Task: estimate the r²SCAN result for InScYN3 (space group I4mm) (-2% biaxial strain in the (100) plane).
Answer: atomic volume 12.6 Å3/atom

Task: estimate the PBE+D3(BJ) result for chalcopyrite AlCuS2 (+4.5% uniaxial strain along [100], other dimensions held).
Answer: me* 0.19 m_0
Experimentally, unstrained AlCuS2 (I-42d) has an electron mass of 0.12 m_e (single crystal, exciton reflectivity analysis).

Task: estimate the GGA-PBE result for PdNiGe2 (space group Pmn21) (-1.6% biaxial strain in the (010) plane).
Answer: largest Ge–ligand distance in the first coordination shell 2.931 Å and relative change in the (010) interplanar spacing 2.129 %

Q: What does GGA-PBE give for Ta2NbVO10 (space group Pm)?
A: The me* is 0.67 m_0.

Task: estimate the HSE result for Ga7P5As2 (space group R3m) (+1.5% biaxial strain in the (10-10) plane).
Answer: calculated direct band gap 1.627 eV

Q: What does r²SCAN give for BaSi6N8 (space group Imm2) (+1% biaxial strain in the (100) plane)?
A: The length of lattice vector a is 7.887 Å, the cell length b is 9.447 Å, the lattice constant c is 4.888 Å, the ρ_calc is 3.811 g/cm^3, the average nearest-neighbor distance is 1.790 Å and the shortest bond length from Si to its first coordination sphere is 1.672 Å.
Measurements on BaSi6N8 (Imm2) find a = 7.932, b = 9.344, c = 4.836 Å (powder X-ray diffraction, on the paper's own axes).

Q: What does PBE+U give for quadruple perovskite Cu3Mn4GdO12?
A: The maximum spin magnetic moment on a single atom is 6.840 Bohr magnetons.

Q: What does RPBE give for ordered Ga0.25Al0.75P0.25Sb0.25As0.5 (space group Amm2)?
A: The calculated direct band gap is 0.757 eV.

Q: What does MACE-MPA-0 (machine-learned potential) give for NbMg14Na (space group P-6m2)?
A: The ΔEf is 0.10 eV atom⁻¹.

Q: What does HSE06@PBE give for RbK2SbCl6 (space group Fm-3m)?
A: The calculated band gap is 4.08 eV.

Q: What does SevenNet-l3i5 (machine-learned potential) give for RhCo3 (space group P21/m)?
A: The ΔEf is 0.00 eV atom⁻¹.

Q: What does PET-OMat-S+D3(BJ) (machine-learned potential) give for ScSb3Se2Te4 (space group Pm) (remark: without LO-TO splitting)?
A: The ω_max(Γ) is 222 cm-1.